According to LDA, Ga₃AsSb₂ (I4̄m2) (-3% biaxial strain in the (001) plane) has an atomic volume of 25.0 Å³ per atom. At the PBEsol level, SnGe (C2/m) (+0.75% biaxial strain in the (001) plane) shows an atomic volume of 22.8 Å³ per atom. At the PET-OMat-S+D3(BJ) (machine-learned potential) level, Ga₂AlAs₃ (P3m1) shows an atomic volume of 22.9 Å³ per atom. At the PBEsol level, InAlAsSb (R3m) shows an atomic volume of 28.5 Å³ per atom. According to PBE, CoFeN₂ (P4̄m2) (+2.4% biaxial strain in the (001) plane) has an atomic volume of 9.7 Å³ per atom. According to PBE, PbHfO₂S (P4/mmm) (at 9 GPa) has an atomic volume of 16.5 Å³ per atom. At the PET-OMat-S (machine-learned potential) level, Ba₂TiPbO₆ (Fm3̄m) (-3.6% biaxial strain in the (001) plane) shows an atomic volume of 14.0 Å³ per atom. At the PBEsol level, HfZr₅N₆ (C2/m) shows an atomic volume of 11.7 Å³ per atom. According to MACE-MPA-0 (machine-learned potential), rock salt silver(I) fluoride (-1% biaxial strain in the (110) plane) has an atomic volume of 16.0 Å³ per atom. Measurements on unstrained AgF (Fm-3m) find a volume of 14.89 Å³/atom (diffraction). At the PET-OMat-S (machine-learned potential) level, Ba₃Cd₂Sb₄ (C2/m) shows an atomic volume of 36.1 Å³ per atom. In experiments on it, the volume is 34.31 Å³/atom (120 K, diffraction). At the GFN1-xTB (tight binding) level, wurtzite indium(III) nitride (P6₃mc) (-3.6% biaxial strain in the (11-20) plane) shows an atomic volume of 16.7 Å³ per atom. Measurements on unstrained InN (P63mc) find a volume of 15.39 Å³/atom (diffraction). At the PBE level, B2 NbRu shows an atomic volume of 16.1 Å³ per atom. When NbRu (Pm-3m) is measured, the volume is 16.14 Å³/atom (diffraction). At the PBE level, CuAu-ordered Ga2PAs (P-4m2) shows an atomic volume of 22.2 Å³ per atom. At the PBEsol level, Cd₆SSe₂Te₃ (C2/m) shows an atomic volume of 24.3 Å³ per atom. At the r2SCAN level, hcp yttrium (P6₃/mmc) shows an atomic volume of 33.4 Å³ per atom. When it is measured, the volume is 33.01 Å³/atom (diffraction). According to SevenNet-l3i5 (machine-learned potential), GePb₃C₃Sn (Pmm2) has an atomic volume of 20.7 Å³ per atom.